DFT results

We ran MACE-MPA-0 (machine-learned potential) on K2HOCl (P21/m) (remark: without LO-TO splitting) and found that its highest-frequency Γ mode without LO–TO splitting is 3645 1/cm.

We ran r2SCAN on vanadium(II) sulfide (Pnma) (+0.5% biaxial strain parallel to (001)) and found that its atomic volume is 13.6 Å³/atom. As measured, unstrained VS (Pnma) has a volume of 14.11 Å³/atom (diffraction).

We ran HSE06+D3(BJ) on Ti2SiAsTe2 (P-4m2) and found that its E_form is -0.80 eV/atom.

When AlCo2La2Si (P4mm) is calculated with RPA@r2SCAN, the E_form is -0.45 eV/atom.

We ran r2SCAN on Ca2Zn4S5Se (P3m1) and found that its electron effective mass is 0.22 mₑ.

When Zn3CaSeTe3 (R3m) (+0.8% biaxial strain parallel to (0001)) is calculated with r2SCAN (remark: without LO-TO splitting), the highest-frequency Γ mode without LO–TO splitting is 229 1/cm.

When V2LuYO8 (I-4) is calculated with PET-OMat-S (machine-learned potential) (remark: without LO-TO splitting), the highest-frequency Γ mode without LO–TO splitting is 802 1/cm.

When GaCuMg4 (I422) is calculated with HSE03 (remark: without LO-TO splitting), the highest-frequency Γ mode without LO–TO splitting is 264 1/cm.

When Bi2Ba5OSe (P4/mmm) is calculated with r2SCAN, the harmonic mean of the directional hole effective masses is 0.236 mₑ.

We ran HSE06 on BiCo4In4Sb3 (P-43m) (remark: without LO-TO splitting) and found that its highest-frequency Γ mode without LO–TO splitting is 197 1/cm.

When ordered Sn0.5Ge0.5 (Imm2) is calculated with PBEsol (remark: without LO-TO splitting), the highest-frequency Γ mode without LO–TO splitting is 245 1/cm.

We ran r2SCAN on CuNa5O2Te (P4/mmm) and found that its calculated direct band gap is 2.017 eV.

When ordered InAs0.875Sb0.125 (P-4m2) is calculated with PBEsol, the G_Hill is 24.90 GPa, the Hill-averaged Young's modulus is 64.69 GPa, the elastic tensor component C11 is 91.71 GPa, the elastic tensor component C12 is 26.67 GPa, the elastic tensor component C13 is 42.82 GPa and the elastic tensor component C33 is 75.01 GPa.

When ordered Cs0.5Rb0.5VN2 (F-43m) (under uniaxial strain of +2% in the [110] direction, other dimensions fixed) is calculated with r2SCAN (remark: without LO-TO splitting), the highest-frequency Γ mode without LO–TO splitting is 1030 1/cm.

We ran r2SCAN+rVV10 on ordered In0.75Al0.25Bi (Pm) and found that its D(E) averaged from about 0.2 eV below to about 0.2 eV above E_F is 0.032 states/eV per atom.

We ran r2SCAN on 1T-NbTe2 (P-3m1) and found that its D(E) averaged from about 0.2 eV below to about 0.2 eV above E_F is 0.626 states/eV per atom and its average electron speed at the Fermi level is 4.569 10⁵ m/s.

We ran rev-vdW-DF2 on arsenic mononitride (Cm) and found that its a-axis lattice constant is 6.234 Å, its cell length b is 3.592 Å, its ρ is 3.075 g cm⁻³, its average nearest-neighbour interatomic distance is 1.800 Å and its interaxial angle β in the conventional cell is 109.4 degrees.

When RuSb2 (Pnnm) (on the lattice of FeSb2) is calculated with OFR2 (remark: doubtful: the gap is so narrow that the bands may be crossed or inverted), the calculated direct band gap is 0.495 eV. Measurements on unstrained RuSb2 (orthorhombic marcasite-type, Pnnm) find a smallest direct gap of 0.79 eV (single crystal, along c, infrared reflectivity).

We ran SevenNet-0 (machine-learned potential) on NiRuSc2 (P4/mmm) (under an applied pressure of 5 GPa) (remark: without LO-TO splitting) and found that its highest-frequency Γ mode without LO–TO splitting is 260 1/cm.

When PtZrGe (F-43m) (-3% biaxial strain parallel to (001)) is calculated with PBEsol, the atomic volume is 18.7 Å³/atom. Measurements on unstrained PtZrGe (Pnma) find a volume of 16.91 Å³/atom (295 K, diffraction).

When Hg3Cd3Se2Te4 (Cm) (under uniaxial strain of -1.2% in the [010] direction) is calculated with r2SCAN+rVV10, the strain energy per atom is 0.556 meV per atom and the uniaxial stress (tension positive) is -0.460 GPa.

When strontium metatantalate (C2/m) (strained +2.4% in shear between [100] and [010]) is calculated with r2SCAN, the total (electronic + ionic) dielectric constant is 12.2. When unstrained SrTa2O6 (phase not stated) is measured, the static permittivity is 110.

When LaYV2O8 (I-4m2) is calculated with revTPSS (remark: doubtful: it includes the strain energy of another functional's geometry), the E_form is -2.94 eV/atom.

When WRb3O3F3 (R3) (strained +4.5% in shear between [1-100] and [11-20]) is calculated with LDA, the calculated direct band gap is 4.484 eV.